6H-CaAlSi (P63/mmc): theory against experiment

### Band gap
| source | value | notes |
|---|---|---|
| r2SCAN | 0.00 eV | calculated |
| PBEsol | 0.00 eV | calculated |
| lab | 0 eV | a metal, no gap |